Computed values

With MACE-MPA-0 (machine-learned potential), we obtain for intermetallic LiMgPdSn (space group F-43m, No. 216) a longitudinal acoustic velocity (polycrystalline average) of 4.328 km/s, a transverse wave speed cT in a polycrystalline solid of 2.313 km/s and a Debye temperature derived from elastic moduli of 297.8 K.
Calculations on Ti5SiN8 (space group F-43m) with PBE yield a directional harmonic mean hole mass ⟨1/mh*⟩⁻¹ of 0.621 m_e.
With PBE, we obtain for the gallium scandium oxide GaScO3 (space group R3c, No. 161) (+0.8% uniaxial strain along [11-20]) an average volume per atom of 11.1 A^3/atom.
With rVV10, we obtain for a freestanding sheet of vanadium selenide VSe2 a density of states within about 0.2 eV of the Fermi energy of 0.513 states/eV per atom, a spin polarization around the Fermi energy of 3.70 % and a maximum local spin moment of 0.859 Bohr magnetons.
Calculations on the lanthanum yttrium aluminum oxide LaYAl2O6 (space group P4/mmm, No. 123) with SevenNet-0 (machine-learned potential) (remark: without LO-TO splitting) yield a top zone-centre optical mode of 784 cm⁻¹.
With r2SCAN, we obtain for In5P3As2 (space group Cm) (-1.5% uniaxial strain along [001]) a calculated Eg (direct) of 0.608 eV. In the lab, In5P3As2 (alloy, F-43m) shows a band gap of 0.93 eV (film, 4 K, photoluminescence).
With PBEsol, we obtain for Co2Ni2GeSi3 (space group Pm, No. 6) a density of states within about 0.2 eV of the Fermi energy of 0.341 states/eV per atom.
With rVV10, we obtain for Ge2SbScTe5 (space group P3m1, No. 156) an average volume per atom of 30.5 A^3/atom.